crystal, symmetry, case, method, remark, result, expt.
triclinic ErRuO4, No. 2, -, DFT-HSE06, 4f levels left out, theoretical least direct gap 1.88 eV, -
triclinic Mg3O2(TeO3), No. 2, spin-unpolarized, r²SCAN+U+rVV10, -, theoretical least direct gap 3.18 eV, -
triclinic HoCdMnScO6, No. 2, -, r²SCAN+U, 4f levels left out, theoretical least direct gap 2.68 eV, -
InAl2As3, Imm2, -, DFT-HSE06, -, theoretical least direct gap 1.89 eV; density 4.43 g/cm³; energy above competing phases 6 meV/atom, -
trigonal BiIn3Te6, No. 156, -, r²SCAN+rVV10, -, theoretical least direct gap 0.92 eV, -
orthorhombic Sr2TiSiO6, No. 19, -, DFT-r2SCAN, -, theoretical least direct gap 3.52 eV, -
trigonal CaMg2I6, No. 162, -, DFT-HSE06, -, theoretical least direct gap 4.03 eV; theoretical band gap with spin-orbit coupling 3.73 eV, -
PdHf2O6, P321, -, r²SCAN+rVV10, -, theoretical least direct gap 2.16 eV, -
triclinic B44C3, No. 1, -, DFT-HSE06, -, theoretical least direct gap 2.17 eV, -
ZnGa2S4, Imma, -, DFT-HSE06, -, theoretical least direct gap 1.52 eV, -
β-NaBH4, No. 137, -, DFT-HSE06, -, theoretical least direct gap 7.67 eV, -
trigonal BiMnInTe4, No. 156, -, r²SCAN+rVV10, -, theoretical least direct gap 0.88 eV, -
tetragonal GaNbWO6, No. 102, -, DFT-r2SCAN, -, theoretical least direct gap 1.04 eV, -
Mn2CrS3, Ibam, -, DFT-HSE06, -, theoretical least direct gap 3.02 eV, -
cubic CrSeBr, No. 216, -, DFT-HSE06, -, theoretical least direct gap 2.38 eV, -
cubic AgAt, No. 225, -, r²SCAN+rVV10, -, theoretical least direct gap 1.73 eV, -
ZnGe2MoO8, P2, -, DFT-HSE06, -, theoretical least direct gap 3.65 eV, -
orthorhombic GeSe3S, No. 40, -, r²SCAN+rVV10, -, theoretical least direct gap 1.33 eV, -
cubic Cs2O, No. 225, -, DFT-r2SCAN, -, theoretical least direct gap 2.05 eV, "Cs2O (R-3m): smallest direct gap = 2.2 eV (powder, 4.2 K, optical absorption)"
trigonal MgSb2Te4, No. 164, -, DFT-HSE06, -, theoretical least direct gap 0.98 eV, -
orthorhombic La2YRhO6, No. 31, -, DFT-r2SCAN, -, theoretical least direct gap 0.94 eV, -
tetragonal (CH4ON2)2(As4O6), No. 115, -, HSE06+D3, -, theoretical least direct gap 5.07 eV; density 1.78 g/cm³, -
tetragonal NiCoAlO4, No. 122, -, DFT-r2SCAN, -, theoretical least direct gap 1.62 eV, -
monoclinic Ge3As6S, No. 12, -, r²SCAN+rVV10, -, theoretical least direct gap 1.33 eV, -